Calculated properties

compound & symmetry & system & functional & volume [Å^3/atom] & experiment \\
\hline
WMoIrAg & Pmm2 & uniaxial strain ∥ [100]: -0.8% & PET-OMat-S (machine-learned potential) & 15.6 & - \\
NaTiO2 & R-3m & - & DFT (LDA) & 12.4 & - \\
SnGeO$_{4}$ & Cmmm & - & DFT-PBEsol & 10.8 & - \\
SnSi5C4Ge2 & P3m1 & -1.5% uniaxial strain along [1-100] & PET-OMat-S (machine-learned potential) & 14.5 & - \\
Ta$_{5}$MoC$_{6}$ & P$\bar{3}$m1 & - & DFT-PBE & 11.1 & - \\
LaSc3N4 & Pm-3m & Imma order with 50% unlike pairs & PET-OMAD-S (machine-learned potential) & 13.2 & - \\
RuCo3GeSi3 & R3 & -1.5% biaxial strain in the (0001) plane & DFT-PBEsol & 11.3 & - \\
Sn$_{3}$Si$_{7}$C$_{2}$ & P3m1 & 2 GPa & DFT-PBEsol & 20.4 & - \\
InGa$_{3}$Al$_{2}$As$_{6}$ & P3m1 & - & DFT-PBEsol & 23.6 & - \\
BaSr$_{3}$Si$_{4}$N$_{8}$ & Cm & biaxially strained by -1.5% in the (001) plane & CHGNet 0.3.0 (machine-learned potential) & 14.1 & - \\
CsLaTi$_{2}$S$_{6}$ & P$\bar{6}$m2 & 3 GPa & PET-OMat-S (machine-learned potential) & 21.2 & - \\
Ti$_{6}$C$_{5}$N & C2/m & - & DFT (LDA) & 9.6 & - \\
GaAl$_{2}$P$_{3}$ & I$\bar{4}$m2 & - & GFN1-xTB (tight binding) & 21.8 & - \\
Rb$_{2}$Ag$_{4}$Mn$_{2}$O$_{5}$ & P2$_{1}$/c & - & PBE+U & 17.7 & - \\
AlB$_{2}$N$_{3}$ & P$\bar{6}$m2 & - & SevenNet-0+D3(BJ) (machine-learned potential) & 10.0 & - \\
Mg2CdZnO4 & P4/mmm & - & DFT-PBEsol & 10.7 & - \\
PbCl2-type BaI$_{2}$ & - & uniaxial strain ∥ [100]: +2.25% & PET-OMat-S (machine-learned potential) & 44.7 & unstrained BaI2 (Pnma): volume 42.18 Å³/atom (diffraction) \\
HfSiO$_{4}$ & F$\bar{4}$3m & - & DFT-PBEsol & 23.4 & HfSiO4 (I41/amd): volume 10.73 Å³/atom (diffraction) \\
CuCrTe$_{2}$ & P$\bar{4}$m2 & uniaxial strain ∥ [100]: +2% & DFT (LDA) & 25.8 & - \\
InScO$_{3}$ & P3m1 & biaxially strained by -1.2% in the (11$\bar{2}$0) plane & DFT-PBEsol & 11.5 & - \\
In$_{2}$Al$_{2}$P$_{3}$As & Amm2 & - & DFT-PBEsol & 23.4 & - \\
Sc4AlN5 & R-3m & - & DFT-PBEsol & 10.6 & - \\
InSbSe$_{3}$ & Cm & 0.5 GPa & DFT-PBE & 34.6 & - \\
TaNbAsP & Imm2 & - & SCAN & 16.4 & - \\
YScAl2O6 & P-3m1 & - & DFT-PBE & 11.3 & - \\
AlSb & - & - & MS2 & 29.3 & volume 28.86 Å³/atom (diffraction) \\
Pb$_{2}$Sn$_{2}$Se$_{3}$S & I4/mmm & - & DFT (LDA) & 25.9 & - \\
A15-type V$_{3}$Ge & - & biaxially strained by -1.5% in the (001) plane & DFT-r2SCAN & 13.1 & unstrained V3Ge (Pm-3n): volume 13.55 Å³/atom (diffraction) \\
TiS$_{2}$ & P$\bar{3}$m1 & - & PBE+D3(BJ) & 18.0 & volume 19.14 Å³/atom (diffraction) \\
LiCrTiO$_{4}$ & Imma & biaxially strained by +1.6% in the (010) plane & MACE-MPA-0 (machine-learned potential) & 11.0 & - \\
gamma-TiAl & P4/mmm & - & revTPSS & 15.9 & - \\
alpha-Si$_{3}$N$_{4}$ & - & - & DFT-r2SCAN & 10.4 & volume 10.49 Å³/atom (diffraction) \\